Computed values

GGA-PBEsol gives monoclinic Sn₂GeSiO₈ (space group C2) a conduction-band effective mass of 0.47 m_e.
HSE gives a sheet of BP (space group P63/mmc) (2 layers) an electron affinity (EA) of 4.69 eV.
GGA-PBEsol predicts that trigonal ordered AlP₀.₅As₀.₅ (space group P3m1) has a formation enthalpy of -0.49 eV atom⁻¹.
r2SCAN+rVV10 gives tetragonal LaVO₄ (space group I4₁/amd) a calculated electronic band gap of 3.39 eV. In the lab, LaVO4 (monoclinic monazite, P21/c) shows a band gap of 3.4 eV (powder, 300 K, diffuse reflectance).
r²SCAN gives the trigonal ordered In₀.₂₅Al₀.₇₅N(112̄0) surface (space group P3m1) (slab thickness = 6.4 Å) an E_surf of 1.86 J m-2.
GGA-PBEsol predicts that the tetragonal ordered Si₀.₅Ge₀.₅C(110) surface (space group P4/mmm) (slab thickness = 4.2 Å) (remark: doubtful: it includes the strain energy of another functional's geometry) has an E_surf of 1.19 J m-2.
rev-vdW-DF2 predicts that a two-dimensional crystal of orthorhombic CrSBr (space group Pmmn) (2-layer) has an electron affinity (EA) of 5.54 eV.
SevenNet-l3i5+D3(BJ) (machine-learned potential) predicts that P_Te in a sheet of BiSbSe₂Te (1/7 substitution) has an energy of substitution of 0.49 eV.
GGA-PBEsol gives Zn substituting for In in a sheet of InGaSSe (1 in 9) an a of 3.730 Å, a thickness t measured between outermost atomic centres of 5.074 Å, a mean dopant-site bond length (CN = 4) of 2.448 Å and a ΔA_atom/A_atom of -2.414 %.
GGA-PBEsol predicts that monoclinic HfSnS₄ (space group Pc) has an average distance from S to its 3 nearest neighbors of 2.572 Å.
PBE+D3 gives monoclinic CdHgZn₂S₄ (space group Cm) a conduction-band effective mass of 0.12 m_e.
RPBE gives the (110) surface of Ru2ZnSi (space group P4/mmm) (8.2 Å film) (remark: doubtful: it includes the strain energy of another functional's geometry) an E_surf of 1.62 J m-2.
GGA-PBEsol gives the γ-SnF₂(001) surface (slab thickness = 10.3 Å) an average nearest-neighbor distance of 2.089 Å, a vertical distance between the film's topmost and bottommost nuclei of 8.089 Å and a shortest interatomic distance d_min of 2.061 Å.
MACE-MPA-0 (machine-learned potential) gives Zn_Ni in CuAl2-type Ta₂Ni (space group I4/mcm) (1/8 substitution) an energy of substitution of 0.94 eV.
AM05 gives the bcc Fe(001) surface (slab thickness = 8.4 Å) a vacuum work function of 3.61 eV. Measurements on the (001) surface of Fe (Im-3m) find a work function of 4.68 eV (bcc, single crystal, (001) face).
LDA predicts that orthorhombic PtSi (space group Pnma) has a density of electronic states g(E) within roughly 0.2 eV on either side of the Fermi level of 0.234 states/eV per atom.